Li1 Lu2 O4 Rb1 (#187) was studied in r2SCANh, where its magnetization M equals 0.00 Bohr magnetons per atom.
Au1 Ga1 Mg1 (#189) (spin-restricted) was studied in DFT (r2SCAN), where its volumetric mass density equals 9.11 g cm⁻³, its atomisation energy per atom equals 3.10 eV/atom and its N(EF) equals 0.27 per eV per atom.
Within DFT (PBE), Cs2KAs (P63/mmc) is found to have a formation energy from the elements of -0.30 eV/atom.
F4 Fe1 (#87) was studied in r2SCAN+U, where its volumetric mass density equals 3.10 g cm⁻³.
Nb1 O2 (#14) was studied in DFT (PBE), where its volumetric mass density equals 6.32 g cm⁻³, its signed distance to the hull of all other phases (positive above) equals 68 meV per atom, its atomisation energy per atom equals 6.88 eV/atom and its N(EF) equals 0.24 per eV per atom. In experiments on Nb1 O2 (I41/a), the density is 5.9 g/cm³ (single crystal, 293 K). In experiments on Nb1 O2 (tetragonal, I41/a), the cohesive energy is 6.9272 eV per atom (0 K).
Within hybrid DFT (HSE06), Ge1 Li4 O4 (#63) is found to have a calculated Eg (direct) of 6.23 eV.
Mn1 Pt2 Rh1 (#123) was studied in DFT (r2SCAN), where its atomic volume equals 14.5 Å³ per atom.
Within r2SCAN+U+rVV10 fit to orders, Monte Carlo, Cl12 Fe3 Tl4 (#139) is found to have a T_N (fit to magnetic configurations) of 383 K.
Au4 Cl1 I3 (#25) was studied in rev-vdW-DF2, where its magnetization M equals 0.00 Bohr magnetons per atom.
Cr1 Sb1 Te1 Zn1 (#160) was studied in DFT (r2SCAN), where its volumetric mass density equals 6.11 g cm⁻³, its signed distance to the hull of all other phases (positive above) equals 132 meV per atom, its atomisation energy per atom equals 2.67 eV/atom and its N(EF) equals 0.26 per eV per atom.
Fe2 H3 Y1 (#166) was studied in DFT (r2SCAN), where its atomic volume equals 10.1 Å³ per atom.
LiAuSn (P63/mmc) was studied in DFT (r2SCAN), where its volumetric mass density equals 9.24 g cm⁻³, its signed distance to the hull of all other phases (positive above) equals -4 meV per atom, its atomisation energy per atom equals 3.18 eV/atom and its N(EF) equals 0.25 per eV per atom.
VCrNi2Si2 (P21/m) was studied in DFT (r2SCAN), where its maximum on-site magnetic moment equals 2.94 μB, its saturation magnetisation μ_0M_s equals 0.00 T, its magnitude of the spin polarization at the Fermi level equals 0.0 % and its energy advantage of parallel spin alignment over the best alternative arrangement equals -67 meV per magnetic atom.
B2 Ge1 Mn1 O6 (#148) was studied in r2SCAN+U, where its magnetization M equals 0.00 Bohr magnetons per atom.
SnSe (Cmcm) was studied in HSEsol, where its atomic volume equals 25.6 Å³ per atom. Measurements on SnSe (Fm-3m) find a volume of 27.27 Å³/atom (diffraction).
Cl4 Li2 Mg1 (#82) was studied in DFT (PBE), where its formation energy from the elements equals -1.85 eV/atom.